Q: What does r²SCAN+rVV10 give for NaLa₅Se₈ in I4̄?
A: The ΔH_f is -2.28 eV atom⁻¹.

Q: What does r2SCAN give for AgMgZnF₆ in C2/c?
A: The ΔH_f is -2.54 eV atom⁻¹.

Q: What does r²SCAN+rVV10 give for Rb2NaI3 in Immm?
A: The ΔH_f is -1.60 eV atom⁻¹.

Q: What does r²SCAN+U+rVV10 give for Rb₃Mn₂I₈ in R3̄m?
A: The ΔH_f is -1.11 eV atom⁻¹.

Task: estimate the r²SCAN+U result for Li5Ni4AlO10 in P1.
Answer: ΔH_f -1.81 eV atom⁻¹

Q: What does r2SCAN give for Ce₂ThO₆ in Immm?
A: The ΔH_f is -3.87 eV atom⁻¹.

Q: What does r2SCAN give for K3OsBr2F6 in C2/m?
A: The ΔH_f is -2.21 eV atom⁻¹.

Q: What does r²SCAN+rVV10 give for BaTlBi in P3m1?
A: The ΔH_f is -0.76 eV atom⁻¹.

Q: What does r²SCAN+U give for ZnCoO(PO₄) in P1̄?
A: The ΔH_f is -1.91 eV atom⁻¹.

Task: estimate the r2SCAN result for La2Pd5Zn4 in Fmmm.
Answer: ΔH_f -0.68 eV atom⁻¹

Q: What does r²SCAN+rVV10 give for Ca₂AlO₃Cl in P4/nmm?
A: The ΔH_f is -3.25 eV atom⁻¹.

Q: What does r2SCAN give for NiMnS₄ in Imma?
A: The ΔH_f is -0.53 eV atom⁻¹.

Q: What does r2SCAN give for GdPdSb in P6₃mc?
A: The ΔH_f is -1.16 eV atom⁻¹.

Task: estimate the r2SCAN result for MnPt₃Zn₄ in I4/mmm.
Answer: ΔH_f -0.50 eV atom⁻¹

Task: estimate the r2SCAN result for Rh7Pt2 in P-31m.
Answer: ΔH_f -0.01 eV atom⁻¹

Q: What does r2SCAN give for BaSrTiO₄ in I4mm?
A: The ΔH_f is -3.29 eV atom⁻¹.
As measured, BaSrTiO4 (phase not stated) has a formation enthalpy of -2276.1 kJ/mol.

Task: estimate the r²SCAN+rVV10 result for Bi₄MnTe₇ in C2/m.
Answer: ΔH_f -0.28 eV atom⁻¹

Q: What does r²SCAN+rVV10 give for Cs6HBr5 in C2/m?
A: The ΔH_f is -1.72 eV atom⁻¹.

Task: estimate the r2SCAN result for Na₂BiScS₄ in P2/m.
Answer: ΔH_f -1.43 eV atom⁻¹

Task: estimate the r²SCAN+rVV10 result for La₅Ga₂Bi₂ in Cmce.
Answer: ΔH_f -0.89 eV atom⁻¹

Q: What does r²SCAN+rVV10 give for C₃₄H₃₀O₈ in P1̄?
A: The ΔH_f is -0.19 eV atom⁻¹.

Q: What does r2SCAN give for YAuGe in Imm2?
A: The ΔH_f is -0.88 eV atom⁻¹.

Task: estimate the r2SCAN result for TmTiO₃Cl in C2/m.
Answer: ΔH_f -3.44 eV atom⁻¹

Q: What does r2SCAN give for Y₂Ir₃Ge in P6₃/mmc?
A: The ΔH_f is -0.89 eV atom⁻¹.

Q: What does r²SCAN+rVV10 give for bismuth telluride bromide in P3m1?
A: The ΔH_f is -0.55 eV atom⁻¹.
In experiments on it, the formation enthalpy is -127.2 kJ/mol, or -0.4394 eV/atom (298 K, from decomposition vapour pressure data).

Q: What does r2SCAN give for RbTlTiO3 in Cmcm?
A: The ΔH_f is -2.33 eV atom⁻¹.

Task: estimate the r2SCAN result for FeNi₈Si₂ in Immm.
Answer: ΔH_f -0.29 eV atom⁻¹

Task: estimate the r2SCAN result for Hf₅Mn₄Ag in P4/mmm.
Answer: ΔH_f -0.02 eV atom⁻¹

Q: What does r²SCAN+rVV10 give for RbBaSb in P6₃/mmc?
A: The ΔH_f is -1.02 eV atom⁻¹.

Q: What does r²SCAN+rVV10 give for AgClF₂ in P1̄?
A: The ΔH_f is -0.95 eV atom⁻¹.

Task: estimate the r2SCAN result for YbZr₂H₇ in I4mm.
Answer: ΔH_f -0.64 eV atom⁻¹

Task: estimate the r2SCAN result for MgPd5In2 in I4/mmm.
Answer: ΔH_f -0.56 eV atom⁻¹